First-principles data

crystal & symmetry & system & functional & remark & result & expt. \\
\hline
A15 PtNb$_3$ & Pm$\bar{3}$n & - & DFT-r2SCAN & - & heat of formation -0.46 eV/atom & - \\
hafnium gallium carbide (Hf$_4$Ga$_2$C$_3$) & P$\bar{3}$m1 & - & DFT-r2SCAN & - & net spin moment 0.00 Bohr magnetons per atom & - \\
TlBiAs$_2$O$_8$ & C2 & - & r²SCAN+rVV10 & - & volumetric mass density 7.09 g/cc; decomposition energy ΔE$_d$ (compound minus competing phases) 38 meV per atom; cohesive energy (E$_{coh}$) 4.13 eV/atom & - \\
BaIn2Te4 & P4/nbm & (110) surface & r²SCAN+rVV10 & - & surface energy 0.44 J/m² & - \\
cesium indium hafnium oxide (CsInHf$_2$O$_6$) & P$\bar{1}$ & - & DFT-HSE06 & - & calculated minimum vertical gap between the valence and conduction bands 5.42 eV & - \\
cesium lithium oxide (CsLiO) & Cmce & - & DFT-HSE06 & - & calculated electronic band gap 3.73 eV & - \\
Na2ThP2 & P-3m1 & (0001) surface & r²SCAN+rVV10 & - & ionization potential (IP) 2.58 eV & - \\
intermetallic CaNd$_2$Pd$_2$ & R$\bar{3}$ & point defect $\mathrm{H_{i}}$ & DFT-r2SCAN & 4f moments left out & H–host binding energy for a single guest atom 0.82 eV; ΔV on adding one H atom -3.0 Å³; ΔM$_{tot}$ of the cell on adding one H atom 0.00 μB & - \\
cubic perovskite strontium lithium hydride & - & - & DD-r²SCANH with spin-orbit coupling & - & lowest direct band-to-band transition energy minus band gap in DD-r2SCANH 1.16 eV & - \\
scandium oxyfluoride (ScOF) & Pca2$_1$ & - & r²SCAN+rVV10 & - & volume per atom 11.1 A^3/atom & ScOF (P21/c): volume = 11.46 Å³/atom (diffraction) \\
4H-SiC, doped with 10^18 cm⁻³ Al, grown at 1600 °C with anion share 1 & - & - & HSE06 defect energies with PBEsol corrections in mass action & in holes, at the solubility limit & base-10 logarithm of the doping limit per cm³ 18.28 & - \\
BeCu$_2$SiS$_4$ & Pnma & - & r²SCAN+rVV10 & - & heat of formation -0.70 eV/atom & - \\
LaBi & Fm-3m & - & r²SCAN+rVV10 & - & heat of formation -1.30 eV/atom & formation enthalpy = -53 kcal/mol, or -1.15 eV/atom (NaCl type) \\
Sc$_4$O$_5$S(0001) slab & P$\bar{3}$m1 & - & DFT-r2SCAN & - & ionisation energy IE at the slab's level of DFT 5.55 eV; electron affinity calculated with the slab's functional 3.17 eV & - \\
Ba3Pd2Au2 & Immm & - & DFT-r2SCAN & - & net spin moment 0.00 Bohr magnetons per atom & - \\
intermetallic BaCe$_4$Rh$_5$ & P2$_1$/m & no spin & DFT-PBE & - & volume per atom 24.0 A^3/atom & - \\